optPBE-vdW predicts that orthorhombic Pb3ZrPd2 [Fmm2] has a calculated energy band gap of 0.0 eV. HSE06 gives hexagonal SnSSe [P6_3mc] ((0001)-plane biaxial strain: +3%) a calculated energy band gap of 1.2 eV. In experiments on SnSSe (alloy, P-3m1), the band gap is 1.59 eV (nanostructure, diffuse reflectance).